DFT (PBEsol) predicts that V_N^{0} (site 2 of 3) in rhombohedral ordered Sc0.8In0.2N (space group R-3m, No. 166) (30-atom supercell, elemental reference states) has a defect formation energy of 3.64 eV. hybrid DFT (HSE06) predicts that rhombohedral GeSb2SeTe3 (space group R3m, No. 160) (remark: doubtful: the step to a band edge, which was taken from another method's bands, may not hold here) has a calculated band gap of 0.40 eV. PBE0@PBE predicts that a sheet of Hf2ZrS3Se3 has an ionization potential of 6.66 eV. r2SCAN+D3(BJ) predicts that a sheet of BiSbSe2Te (space group R3m) (2 layers) has a calculated band gap of 0.79 eV. Experiment gives bulk BiSbSe2Te (tetradymite solid solution, R-3m) a band gap of 0.3 eV (77 K, scanning tunneling spectroscopy). HSE06@PBE gives a free-standing 2D crystal of monoclinic BiSbSe3 (space group Cm, No. 8) (1L nanosheet) a calculated band gap of 1.44 eV. DFT (PBE) gives a (010) thin film of TiSi (approx. thickness 8 Å, Zr instead of the outermost Ti) a mean distance to the nearest neighbour of 2.648 Å, a height between the outermost atoms of 7.000 Å and a distance from a replaced site to the nearest atom of the rest of the film of 2.663 Å. r2SCAN+D3(BJ) predicts that the (110) surface of LiI (space group Fm-3m) (8.5 Å film) (remark: doubtful: it includes the strain energy of another functional's geometry) has a surface energy of 0.30 J/m². LDA (VWN) predicts that rhombohedral ScInGaAlO6 (space group R3, No. 146) has a mean electron mass of 0.35 electron masses. LDA (VWN) gives rock-salt HfC a density of states within about 0.2 eV of the Fermi level of 0.145 states/eV per atom. r2SCAN+rVV10 predicts that a neutral S vacancy (site 4 of 4) in NbWMo2S8 (space group Pmm2) (24-atom cell) has a density of states within about 0.4 eV of the Fermi level of 0.217 states/eV per atom. r2SCAN+rVV10 gives the (11-20) surface of HfNbCN (space group R3m) (4.7 Å film) (remark: doubtful: it includes the strain energy of another functional's geometry) a surface energy of 3.49 J/m². DFT (LDA) predicts that tetragonal MgCdHgZnTe4 (space group I-4, No. 82) has an energy of formation of -0.42 eV per atom.